Ti2AuScO6 (I-42m, No. 121) | MACE-MPA-0 (machine-learned potential) (remark: without LO-TO splitting) | ω_max(Γ): 758 cm⁻¹
FeLiF4 (I41/amd, No. 141) | r2SCANh (remark: not the ground state) | maximum site-projected spin moment: 4.332 μB
Ge3Si3N8 (Cc, No. 9), -1% biaxial strain in the (100) plane | r2SCAN+D3(BJ)-ATM | effective mass of electrons: 0.37 m_e
CrPtO2 (C2/m, No. 12) | SevenNet-l3i5 (machine-learned potential) (remark: doubtful) | bulk modulus B0: 158 GPa
WAu2S4 (P-42m, No. 111), +3% uniaxial strain along [110] | PBE+D3(BJ) | strain energy per atom: 2.958 meV per atom | uniaxial stress σ (positive in tension): 1.361 GPa
NbVO4 (Cmmm, No. 65), no spin | DFT (PBEsol) | mean atomic volume: 10.6 Å³ per atom
Ag6Mg (I4/mmm, No. 139), +0.5% uniaxial strain along [100] | EAM (force field) | strain energy per atom: 0.102 meV per atom | uniaxial stress σ (positive in tension): 0.362 GPa
ZnCdTe2 (P3m1, No. 156), +0.8% uniaxial strain along [1-100] | GLLB-SC | theoretical direct band gap: 1.397 eV
ScNbO4 (scandium niobate) (P-4m2, No. 115), at 8 GPa | DFT (PBE) | mean atomic volume: 10.4 Å³ per atom
Mg2Pt (Fm-3m, No. 225) | optB88-vdW | mean atomic volume: 20.3 Å³ per atom
TiSiO4 (titanium orthosilicate) (P-6m2, No. 187), +1% uniaxial strain along [1-100] | DFT-LDA (remark: without LO-TO splitting) | ω_max(Γ): 1204 cm⁻¹
2H-copper aluminum oxide, at 8 GPa | rigid-ion Morse (force field) | mean atomic volume: 9.4 Å³ per atom [experiment: CuAlO2 (P63/mmc) at ambient pressure: volume = 9.99 Å³/atom (diffraction)]
NiIrRuCu (F-43m, No. 216) | PET-OMat-S (machine-learned potential) (remark: without LO-TO splitting) | ω_max(Γ): 205 cm⁻¹
Ga4SeS3 (P3m1, No. 156) | DFT (PBE) | theoretical direct band gap: 1.325 eV
SiC3 (Pmm2, No. 25) | PBE0@PBE | theoretical VBM–CBM gap: 2.10 eV
CdMgSe2 (P3m1, No. 156) | MACE-MPA-0+D3(BJ) (machine-learned potential) | mean atomic volume: 27.6 Å³ per atom
VNb (Cmmm, No. 65) | DFT (PBE) | maximum first-shell V–neighbour separation r_max: 3.210 Å
HfBaSi3O9 (P-6c2, No. 188) | HSE06@PBE | theoretical direct band gap: 6.726 eV
K2ReI6 (potassium hexaiodorhenate) (Fm-3m, No. 225) | DFT (r2SCAN) (remark: not the ground state) | νH: 0.302 | longitudinal acoustic velocity (polycrystalline average): 2.072 km s⁻¹ | S-wave velocity of the polycrystalline material: 1.105 km s⁻¹ | θD from elastic constants: 106.6 K
cinnabar (mercury sulfide) (P3221, No. 154), -0.75% biaxial strain in the (10-10) plane | PBEsol+D3(BJ) (remark: doubtful) | effective mass of electrons: 0.33 m_e [experiment: unstrained HgS (zinc blende, F-43m): electron mass = 0.05 m_e]
CdI2-type hafnium disulfide, +3% biaxial strain in the (0001) plane, other dimensions held | optB88-vdW | strain energy per atom: 20.74 meV per atom | direction-averaged in-plane stress σip (positive for tension): 4.664 GPa
wurtzite AlN (P63mc) | PET-MAD-S 1.6 (machine-learned potential) (remark: doubtful: it includes the strain energy of another functional's geometry) | energy relative to the P-6m2 phase: -502.9 meV per atom
CoMn (Pm-3m, No. 221), -1.5% biaxial strain in the (111) plane | DFT (PBEsol) | lattice parameter a: 2.791 Å | density: 8.703 g/cc | nearest-neighbor distance averaged over all atoms: 2.403 Å | minimum distance from Mn to its nearest neighbors: 2.403 Å | maximum first-shell Mn–neighbour separation r_max: 2.458 Å | strain perpendicular to the (111) plane: 1.035 %
CaRuO3 (I4/mcm), on the lattice of SrRuO3 | DFT (PBEsol) | electronic density of states near the Fermi level (within about 0.4 eV): 0.600 states/eV per atom | near-EF spin polarization: -25.13 % | maximum site-projected spin moment: 1.145 μB